Q: What does PET-MAD-S 1.6 (machine-learned potential) give for Al3N2As in P3m1?
A: The cell volume per atom is 14 Å³ per atom.

Task: estimate the r²SCAN result for hcp Ru in P63/mmc (+0.75% biaxial strain in the (10-10) plane).
Answer: c 4.296 Å, mass density 12.26 g/cm³, average nearest-neighbour interatomic distance 2.655 Å, shortest Ru–neighbor distance in the first coordination shell 2.655 Å, maximum distance from Ru to its first-shell neighbors 2.729 Å and relative change in the (10-10) interplanar spacing -0.455 %
In the lab, unstrained Ru (P63/mmc) shows a density of 12.45 g/cm³ (wrought metal). In the lab, unstrained Ru (hcp, P63/mmc) shows a = 2.7, c = 4.27 Å (293 K).

Task: estimate the PBEsol result for ordered Mg0.5Hg0.5Te5 in C2/m (at 2 GPa).
Answer: maximum distance from Mg to its first-shell neighbors 2.934 Å and volume change -6.086 %

Task: estimate the r²SCAN result for D03 Fe3Ni.
Answer: average DOS within approximately ±0.2 eV of the Fermi level 0.687 states/eV per atom, mean Fermi velocity ⟨v_F⟩ 3.369 10⁵ m/s, spin polarisation of the electronic states near the Fermi level -62.37 % and maximum atom-resolved spin moment 2.940 μB

Task: estimate the r²SCAN result for CaCo2O4 in Pnma (+0.5% uniaxial strain along [100]).
Answer: cell volume per atom 9 Å³ per atom

Task: estimate the HSE06 result for As2SeTe2 in R-3m.
Answer: calculated lowest direct bandgap 0.546 eV

Task: estimate the PBE result for GeSi2N4 in Pm (+1.5% uniaxial strain along [100]).
Answer: a-axis length 7.903 Å, b-axis lattice constant 2.979 Å, c 7.807 Å, mass density 3.864 g/cm³, average nearest-neighbour interatomic distance 1.760 Å and shortest N–neighbor distance in the first coordination shell 1.734 Å

Q: What does r2SCAN+D3(BJ) give for MgCdS2 in R-3m?
A: The cell volume per atom is 19 Å³ per atom.

Q: What does PET-OMAD-S (machine-learned potential) give for NaAgCl2 in R-3m?
A: The cell volume per atom is 21 Å³ per atom.

Task: estimate the PET-MAD-S 1.6 (machine-learned potential) result for ordered BiIn0.5Ga0.5O3 in P-6m2 (at 1.5 GPa).
Answer: cell volume per atom 14 Å³ per atom

Task: estimate the PET-OMAD-S (machine-learned potential) result for Nb2W2Mo in C2/m (-3% biaxial strain in the (001) plane).
Answer: E_strain 27.01 meV atom⁻¹ and average in-plane stress (tensile positive) -8.915 GPa

Task: estimate the optB88-vdW result for rock-salt SnTe in Fm-3m.
Answer: total-energy difference E − E_Cmcm -31.00 meV atom⁻¹

Q: What does MACE-MPA-0 (machine-learned potential) give for NaScZr2O6 in Fm-3m?
A: The Hill shear modulus is 70.12 GPa, the Young's modulus (Voigt–Reuss–Hill average) is 183.2 GPa, the elastic stiffness coefficient c11 is 321.4 GPa, the elastic stiffness coefficient c12 is 75.30 GPa, the elastic stiffness coefficient c44 is 47.23 GPa and the ν_H is 0.306.

Q: What does PET-OMAD-S (machine-learned potential) give for ordered InTe0.5Se0.25S0.25 in Fmm2?
A: The cell volume per atom is 28 Å³ per atom.

Q: What does PET-OMat-S (machine-learned potential) give for WNiAl10 in P312?
A: The elastic stiffness coefficient c44 is 41.55 GPa.

Q: What does LAK give for IrCuAl5 in Cm?
A: The average DOS within approximately ±0.2 eV of the Fermi level is 0.282 states/eV per atom.

Q: What does PBE give for ordered Mg0.5Zn0.5Te in P3m1?
A: The calculated VBM–CBM gap is 1.4 eV.

Q: What does PBE+D3(BJ) give for boehmite (HAlO2) in Cmc21?
A: The lowest ω_opt(Γ) (< 0 if imaginary) is 228.9 1/cm, the ε_∞ (isotropic average) is 2.905 and the directionally averaged long-wavelength refractive index is 1.704.
In the lab, it shows a refractive index of 1.652 (at 589 nm, middle principal value, optical mineralogy).

Task: estimate the HSE06@PBE result for SnGeSi4N8 in Pm (-1.2% uniaxial strain along [100]).
Answer: calculated lowest direct bandgap 4.178 eV

Task: estimate the PBEsol result for AgAsO2 in C2 (+1.5% uniaxial strain along [001]).
Answer: static dielectric constant 9

Q: What does HSE06 give for GaAlAsSb in P3m1 (+1% biaxial strain in the (0001) plane)?
A: The calculated VBM–CBM gap is 1.0 eV.

Task: estimate the PBE result for M'-YTaO4 (at 5 GPa).
Answer: electron effective mass 1.72 m₀

Q: What does PBEsol give for Ta2W2Mo in Fmm2 (-2.4% uniaxial strain along [001])?
A: The calculated VBM–CBM gap is 0.0 eV.

Task: estimate the PBE+U result for Gd2NiP2 in P63/mmc.
Answer: cell volume per atom 20 Å³ per atom